Calculated properties

Q: What does DFT (PBEsol) give for HfVO4 [Pc]?
A: The N(E) within ~0.4 eV of EF is 0.352 states/eV per atom, the spin polarisation near the Fermi level is 97.43 % and the largest atomic spin magnetic moment is 0.987 μ_B.

Q: What does MACE-MPA-0 (machine-learned potential) give for In2PAs [P-4m2] (applied [110]–[001] shear of +3%)?
A: The energy relative to the unstrained structure is 2.699 meV atom⁻¹ and the shear component of the stress tensor is 1.030 GPa.

Task: estimate the r²SCAN+rVV10 result for TaWS2Se2 [P3m1].
Answer: N(E) within ~0.2 eV of EF 0.409 states/eV per atom

Q: What does optB86b-vdW give for WGe2SiO8 [Cmm2]?
A: The N(E) within ~0.4 eV of EF is 0.238 states/eV per atom.

Q: What does optB86b-vdW give for zinc-blende SiGe [F-43m] (-2% uniaxial strain along [111])?
A: The calculated band gap is 0.4 eV.
When Si0.5Ge0.5 (alloy, amorphous) is measured, the optical gap is 1.43 eV (film, hydrogenated a-Si,Ge:H, about 50 at.% Ge, magnetron sputtered, Tauc plot).

Q: What does PET-OMat-S (machine-learned potential) give for aluminum tantalate [Cmc21] ((001)-plane biaxial strain: +1.5%)?
A: The energy relative to the unstrained structure is 4.930 meV atom⁻¹ and the mean in-plane normal stress in the tension-positive convention is 4.385 GPa.

Task: estimate the DFT (PBE) result for ScTaGe4 [F222] (uniaxial [100] strain of +0.8%).
Answer: cell volume per atom 17 A^3/atom

Q: What does DFT (PBE) give for BaSrZr2O6 [Amm2] ((001)-plane biaxial strain: +3%) (remark: doubtful)?
A: The direction-averaged hole mass mh (harmonic mean) is 1.262 m_0.

Q: What does DFT (PBEsol) give for TiPdAgIn [F-43m]?
A: The cell volume per atom is 17 A^3/atom.

Task: estimate the DFT (LDA) result for ZrSe2 [Fm-3m].
Answer: avg. Fermi velocity vF 3.523 10⁵ m/s

Q: What does DFT (PBEsol) give for monoclinic nickel tungstate (magnetic ordering: ferromagnetic)?
A: The cell volume per atom is 10 A^3/atom.
When NiWO4 (P2/c) is measured, the volume is 10.65 Å³/atom (diffraction).

Q: What does DFT (PBE) give for Sn2S3Se [P3m1] (remark: doubtful: it includes the strain energy of another functional's geometry)?
A: The E_form is -0.3 eV per atom.

Task: estimate the DFT (PBE) result for Cd4Zn2S5Te [P3m1] (under 2 GPa).
Answer: cell volume per atom 25 A^3/atom

Task: estimate the MACE-MPA-0 (machine-learned potential) result for Co2AlCu [P-6m2].
Answer: incompressibility 149 GPa

Task: estimate the PET-OMat-S (machine-learned potential) result for Li2TaNbO6 [Amm2] (+1.5% biaxial strain in the (100) plane).
Answer: cell volume per atom 15 A^3/atom

Task: estimate the DFT (r2SCAN) result for Al2Co [P4/mmm].
Answer: calculated band gap 0.0 eV

Q: What does DFT (PBEsol) give for YFeO3 [Pm-3m]?
A: The E_form is -2.3 eV per atom.

Q: What does PBE+D3(BJ) give for NaLiSe2 [P3m1] (P3m1 ordering, 25% unlike pairs) (remark: doubtful: it includes the strain energy of another functional's geometry)?
A: The E_form is -0.9 eV per atom.

Task: estimate the DFT (PBEsol) result for BaK2S2 [P-3m1] (+1% uniaxial strain along [11-20]).
Answer: cell volume per atom 32 A^3/atom

Q: What does PW91 give for Ti3VC2N2 [R-3m] (uniaxial [0001] strain of +1.6%)?
A: The calculated band gap is 0.0 eV.

Task: estimate the DFT (PBEsol) result for LiIrF6 [R-3] (remark: doubtful).
Answer: a 5.079 Å
When it is measured, a = 5.061, c = 13.626 Å (diffraction).

Q: What does DFT (PBEsol) give for CaV4O8 [R-3m]?
A: The largest atomic spin magnetic moment is 0.963 μ_B.

Task: estimate the GLLB-SC result for Ge2SeTe [Cm] (remark: doubtful).
Answer: electron effective mass m* 0.22 m_0

Task: estimate the DFT (LDA) result for a free-standing 2D crystal of indium(III) chloride.
Answer: electron effective mass m* 0.71 m_0

Q: What does optB88-vdW give for Pt2Ga3Sn [R3m]?
A: The N(E) within ~0.2 eV of EF is 0.380 states/eV per atom.

Q: What does DFT (PBEsol) give for CoNiAl2 [Pmn21]?
A: The N(E) within ~0.2 eV of EF is 0.649 states/eV per atom.

Task: estimate the DFT (LDA) result for CdI2-type silicon disulfide (remark: doubtful: it includes the strain energy of another functional's geometry).
Answer: energy per atom referenced to the Ibam structure -18.30 meV atom⁻¹

Q: What does DFT (PBEsol) give for Ru2Co2NiSi10 [R3m] (+3% biaxial strain in the (0001) plane, other dimensions held)?
A: The N(E) within ~0.4 eV of EF is 0.404 states/eV per atom, the energy relative to the unstrained structure is 28.38 meV atom⁻¹ and the mean in-plane normal stress in the tension-positive convention is 10.40 GPa.

Task: estimate the DFT (PBEsol) result for CaCo2ZrO6 [R32] (under 1.5 GPa).
Answer: relative change in volume ΔV/V0 -0.688 %

Q: What does DFT (PBEsol) give for a free-standing 2D crystal of Mg2Cd2I5Cl3 (in-plane εxx = εyy = +4%)?
A: The calculated band gap is 2.3 eV.

Task: estimate the DFT (PBE) result for TiBiO3 [Pm-3m].
Answer: a 3.966 Å, theoretical density 8.114 g cm⁻³ and mean nearest-neighbour distance 2.147 Å

Q: What does MS2 give for Zn2SSe [P3m1] ((0001)-plane biaxial strain: -3%)?
A: The direction-averaged hole mass mh (harmonic mean) is 0.359 m_0.